BiTeI in P3m1 / PBE+D3 / lattice constant a 4.343 Å / lattice constant c 6.831 Å; vs experimental value: a = 4.336, c = 6.84 Å
LiCa3OsO6 in R-3c / DFT (r2SCAN) / cohesive energy 5.51 eV per atom
Al in Fm-3m / BEEF-vdW / elastic constant C33 123 GPa / elastic constant C44 37.1 GPa / elastic constant C66 37.1 GPa; vs experimental value: C44 = 28 GPa (fcc)
orthorhombic BeSiN2 in Pna21 / vdW-DF-cx / elastic constant C33 510 GPa / elastic constant C44 153 GPa / elastic constant C66 180 GPa
Cr5Si3 in I4/mcm / PBE+D3 / spin moment of Cr 0.00 μB / spin moment of Si 0.00 μB
sulvanite Cu3VS4 in P-43m / SCAN / formation energy -0.71 eV per atom
rock-salt PbTe in Fm-3m / rev-vdW-DF2 / longitudinal speed of sound 3.06 km/s / transverse speed of sound 1.78 km/s / Debye temperature 171 K; vs experimental value: longitudinal speed of sound = 2807 m/s, or 2.807 km/s, transverse speed of sound = 1600 m/s (NaCl type), Debye temperature = 176.7 K (rock salt, 0 K, from elastic constants, ultrasonic wave velocity)
rock-salt CsF in Fm-3m / optB88-vdW / lattice constant a 5.993 Å; vs experimental value: a = 6.01 Å (rock-salt, 298 K)
α-P4S3 in Pnma / B3LYP (remark: it relaxed far from the starting structure) / lattice constant a 18.312 Å / lattice constant b 16.946 Å / lattice constant c 24.574 Å; vs experimental value: a = 10.456, b = 9.548, c = 13.625 Å (diffraction, on the paper's own axes)
Cs2Hg6S7 in P42nm, on the r2SCAN+rVV10 structure / G0W0@HSE06 / computed least direct gap 1.95 eV; vs experimental value: band gap = 1.61 eV
BiCuOSe in P4/nmm / rVV10 / elastic constant C33 89.1 GPa / elastic constant C44 20.4 GPa / elastic constant C66 35.5 GPa
ZrSnS3 in Pnma / DFT (LDA) (remark: without LO-TO splitting) / highest zone-center phonon 336 cm⁻¹; vs experimental value: highest zone-centre phonon = 331.5 cm⁻¹ (single crystal, 5 K, Raman)